crystal & symmetry & system & method & remark & result & observed \\
\hline
Sr2AuAs & R-3m & - & HSE06 & - & volume per atom 33 Å³/atom & - \\
orthorhombic CuO$_2$Sr & - & - & HSE06 & - & computed energy gap 0.0 eV & optical gap 1.42 eV (roughly, for light polarised along the Cu–O chains, at 300 K, by optical absorption and photoreflectance, on a single crystal) \\
HfMg$_3$N$_6$TiZr & C2, no. 5 & - & r2SCAN+D3(BJ)-ATM & doubtful & conduction-band effective mass 0.42 m_e & - \\
BaMgAsH & P4/nmm & - & PBEsol & - & elastic stiffness constant C$_{13}$ 27.82 GPa; elastic stiffness constant C$_{33}$ 39.19 GPa; elastic stiffness constant C$_{44}$ 31.00 GPa; Voigt-Reuss-Hill Poisson ratio ν$_{VRH}$ 0.225; longitudinal wave velocity of the polycrystalline aggregate 4.060 km/s; polycrystalline shear wave velocity 2.420 km/s & - \\
BiMnRu$_2$ & Fm$\bar{3}$m, no. 225 & - & HISS & - & net magnetic moment μ 1.1 μB/atom & - \\
As$_4$SSe$_2$ & R$\bar{3}$m, no. 166 & pressurized to 1.5 GPa & rVV10 & without LO-TO splitting & highest-frequency Γ mode without LO–TO splitting 265 1/cm & - \\
AsPd$_5$Sc & P4/mmm, no. 123 & - & r2SCAN+D3(BJ) & - & volume per atom 16 Å³/atom & - \\
Ir$_3$Pt$_3$V$_2$ & P$\bar{6}$m2, no. 187 & - & PET-MAD-S 1.6 (machine-learned potential) & - & volume per atom 14 Å³/atom & - \\
hexagonal O$_3$Y$_2$ & P$\bar{3}$m1, no. 164 & [0001]–[11$\bar{2}$0] shear strain: +1.8% & r2SCAN+D3(BJ) & - & static relative permittivity 18 & unstrained O3Y2 (Ia-3): static permittivity 15 (approximate value) \\
1T-Te$_2$Zr & - & - & HSE06+D3(BJ) & - & electronic DOS in a window of about ±0.4 eV centered on the Fermi energy 0.172 states/eV per atom & - \\
CaCu$_4$Ni & P$\bar{6}$m2, no. 187 & - & BLYP & - & volume per atom 16 Å³/atom & - \\
IrPTe & P2$_1$3, no. 198 & - & PBEsol & - & formation energy per atom -0.6 eV atom⁻¹ & - \\